Simulation summary

tetragonal SrGa₂Bi (P4/mmm, no. 123) by PET-MAD-S 1.6 (machine-learned potential) -> VRH shear modulus G 20.98 GPa, Hill-averaged Young's modulus 53.27 GPa, elastic constant C11 63.68 GPa, elastic constant C12 30.36 GPa, elastic constant C13 26.53 GPa, elastic constant C33 54.13 GPa
tetragonal La₃Zn₂ (I4/mmm, no. 139) by MACE-MPA-0 (machine-learned potential) -> VRH shear modulus G 19.04 GPa, Hill-averaged Young's modulus 48.61 GPa, elastic constant C11 54.03 GPa, elastic constant C12 28.34 GPa, elastic constant C13 26.99 GPa, elastic constant C33 53.14 GPa
tetragonal CaYNi₂ (P4/mmm, no. 123) by PET-OMat-S (machine-learned potential) -> VRH shear modulus G 26.85 GPa, Hill-averaged Young's modulus 69.89 GPa, elastic constant C11 100.0 GPa, elastic constant C12 37.17 GPa, elastic constant C13 37.17 GPa, elastic constant C33 105.7 GPa
orthorhombic Mn₂FeSi (Pmmm, no. 47) by PET-OMat-S (machine-learned potential) -> VRH shear modulus G 118.5 GPa, Hill-averaged Young's modulus 301.3 GPa, isotropic Poisson ratio (VRH) 0.271, polycrystalline longitudinal sound velocity 7.166 km/s, polycrystalline shear wave velocity 4.016 km/s, Debye temperature from elastic constants 599.3 K
trigonal Ba₂ZnAu (P3m1, no. 156) by MACE-MPA-0 (machine-learned potential) -> VRH shear modulus G 6.43 GPa, Hill-averaged Young's modulus 16.72 GPa, elastic constant C11 23.04 GPa, elastic constant C12 9.15 GPa, elastic constant C13 8.53 GPa, elastic constant C33 27.90 GPa
trigonal HgZn₂S₂Te (P3m1, no. 156) by LDA -> VRH shear modulus G 23.33 GPa, Hill-averaged Young's modulus 62.54 GPa, elastic constant C11 100.3 GPa, elastic constant C12 48.91 GPa, elastic constant C13 43.64 GPa, elastic constant C33 115.6 GPa
monoclinic Sb₃GaSe₄Te₂ (Cm, no. 8) by PET-OMAD-S+D3(BJ) (machine-learned potential) (remark: doubtful: this method may have relaxed the cell to another structure than the given one) -> VRH shear modulus G 19.03 GPa, Hill-averaged Young's modulus 50.73 GPa
tetragonal ZrNbIn (I4mm, no. 107) by PET-OMat-S (machine-learned potential) (remark: doubtful: the cell is unstable against strain in DFT) -> VRH shear modulus G 29.48 GPa, Hill-averaged Young's modulus 81.04 GPa, elastic constant C11 129.9 GPa, elastic constant C12 123.2 GPa, elastic constant C13 80.55 GPa, elastic constant C33 145.1 GPa
rhombohedral CuGeAsTe (R3m, no. 160) by PET-OMAD-S (machine-learned potential) -> VRH shear modulus G 16.58 GPa, Hill-averaged Young's modulus 45.59 GPa, elastic constant C11 81.37 GPa, elastic constant C12 57.83 GPa, elastic constant C13 41.89 GPa, elastic constant C33 101.2 GPa
BaNbBiO6 (P312) by PET-MAD-S 1.6+D3(BJ) (machine-learned potential) -> VRH shear modulus G 31.46 GPa, Hill-averaged Young's modulus 83.98 GPa, elastic constant C11 181.2 GPa, elastic constant C12 105.3 GPa, elastic constant C13 48.83 GPa, elastic constant C33 84.16 GPa
monoclinic Sr₃Zn₂P₄ (C2/m, no. 12) by MACE-MPA-0 (machine-learned potential) -> VRH shear modulus G 30.38 GPa, Hill-averaged Young's modulus 76.30 GPa, isotropic Poisson ratio (VRH) 0.256, polycrystalline longitudinal sound velocity 4.743 km/s, polycrystalline shear wave velocity 2.717 km/s, Debye temperature from elastic constants 315.1 K
trigonal NaGaS₂ (P3̄m1, no. 164) by PET-MAD-S 1.6 (machine-learned potential) -> VRH shear modulus G 27.40 GPa, Hill-averaged Young's modulus 71.12 GPa, elastic constant C11 120.6 GPa, elastic constant C12 55.42 GPa, elastic constant C13 20.38 GPa, elastic constant C33 103.5 GPa
orthorhombic ZrRuSi (Pnma, no. 62) by PET-OMAD-S (machine-learned potential) -> VRH shear modulus G 73.01 GPa, Hill-averaged Young's modulus 192.5 GPa, isotropic Poisson ratio (VRH) 0.318, polycrystalline longitudinal sound velocity 5.952 km/s, polycrystalline shear wave velocity 3.074 km/s, Debye temperature from elastic constants 408.4 K
tetragonal Ag₂ZnGeTe₄ (I4̄, no. 82) by PET-OMat-S (machine-learned potential) -> VRH shear modulus G 15.24 GPa, Hill-averaged Young's modulus 40.55 GPa, elastic constant C11 54.16 GPa, elastic constant C12 34.80 GPa, elastic constant C13 33.31 GPa, elastic constant C33 49.17 GPa
La2Hf2O5Se2 (I4/mmm) by MACE-MPA-0 (machine-learned potential) -> VRH shear modulus G 49.27 GPa, Hill-averaged Young's modulus 126.7 GPa, elastic constant C11 197.1 GPa, elastic constant C12 72.31 GPa, elastic constant C13 60.67 GPa, elastic constant C33 128.4 GPa
rhombohedral NaBiSSe (R3m, no. 160) by GGA-PBEsol -> VRH shear modulus G 23.87 GPa, Hill-averaged Young's modulus 59.80 GPa, elastic constant C11 84.24 GPa, elastic constant C12 25.40 GPa, elastic constant C13 24.35 GPa
orthorhombic PbZn₃Te₂Se₂ (Cmm2, no. 35) by PET-OMat-S (machine-learned potential) -> VRH shear modulus G 14.73 GPa, Hill-averaged Young's modulus 38.56 GPa, maximum phonon frequency at Γ (simulation cell) 193.5 cm^-1, isotropic Poisson ratio (VRH) 0.309, polycrystalline longitudinal sound velocity 3.033 km/s, polycrystalline shear wave velocity 1.594 km/s
rhombohedral iron monosilicide (R3̄m, no. 166) by PET-OMAD-S (machine-learned potential) -> VRH shear modulus G 125.2 GPa, Hill-averaged Young's modulus 319.9 GPa, elastic constant C11 383.3 GPa, elastic constant C12 168.4 GPa, elastic constant C44 138.6 GPa, isotropic Poisson ratio (VRH) 0.278; vs experimental value: FeSi (P213): shear modulus 116.5 GPa (ultrasonic interferometry with synchrotron X-rays), Young's modulus 312 GPa (polycrystal, 273 K, flexural resonance)
rhombohedral CaCe₂ZrO₆ (R3̄, no. 148) by MACE-MPA-0 (machine-learned potential) -> VRH shear modulus G 45.79 GPa, Hill-averaged Young's modulus 117.1 GPa, elastic constant C11 186.0 GPa, elastic constant C12 88.51 GPa, elastic constant C13 41.53 GPa, elastic constant C33 117.6 GPa
NbCo5 (Cmmm) by MACE-MPA-0 (machine-learned potential) -> VRH shear modulus G 100.6 GPa, Hill-averaged Young's modulus 259.3 GPa, isotropic Poisson ratio (VRH) 0.289, polycrystalline longitudinal sound velocity 6.128 km/s, polycrystalline shear wave velocity 3.339 km/s, Debye temperature from elastic constants 485.8 K
trigonal K₃H₂Br (P3̄m1, no. 164) by SevenNet-0 (machine-learned potential) -> VRH shear modulus G 9.69 GPa, Hill-averaged Young's modulus 23.89 GPa, elastic constant C11 26.71 GPa, elastic constant C12 8.83 GPa, elastic constant C13 9.45 GPa, elastic constant C33 25.10 GPa
tetragonal Cs₅AuO₂Se (P4/mmm, no. 123) by LDA -> VRH shear modulus G 9.03 GPa, Hill-averaged Young's modulus 24.30 GPa, elastic constant C11 45.17 GPa, elastic constant C12 10.45 GPa, elastic constant C13 17.05 GPa
trigonal ZrVCSi (P3̄m1, no. 164) by PET-OMAD-S (machine-learned potential) -> VRH shear modulus G 111.0 GPa, Hill-averaged Young's modulus 274.0 GPa, elastic constant C11 287.7 GPa, elastic constant C12 101.0 GPa, elastic constant C13 119.1 GPa, elastic constant C33 295.0 GPa
monoclinic Tl₂BiAsTe₄ (P2/m, no. 10) by GGA-PBEsol -> VRH shear modulus G 21.45 GPa, Hill-averaged Young's modulus 53.95 GPa, isotropic Poisson ratio (VRH) 0.258, polycrystalline longitudinal sound velocity 2.888 km/s, polycrystalline shear wave velocity 1.650 km/s, Debye temperature from elastic constants 172.5 K